First-principles data

We ran r2SCAN+U on orthorhombic CaFeO₃ [Pnma] and found that its magnetic moment at the Fe site is 3.48 Bohr magnetons. Measurements on CaFeO3 (Pnma) find an ordered moment of 3.5 μB (for Fe, the larger of two Fe moments, in a spiral model, at 15 K, by neutron diffraction, on a powder). When monoclinic Rb₃CrPu₂Se₆ [C2/m] is calculated with r2SCAN+rVV10, the magnetic moment at the Cr site is 3.12 Bohr magnetons and the magnetic moment at the Pu site is 4.81 Bohr magnetons.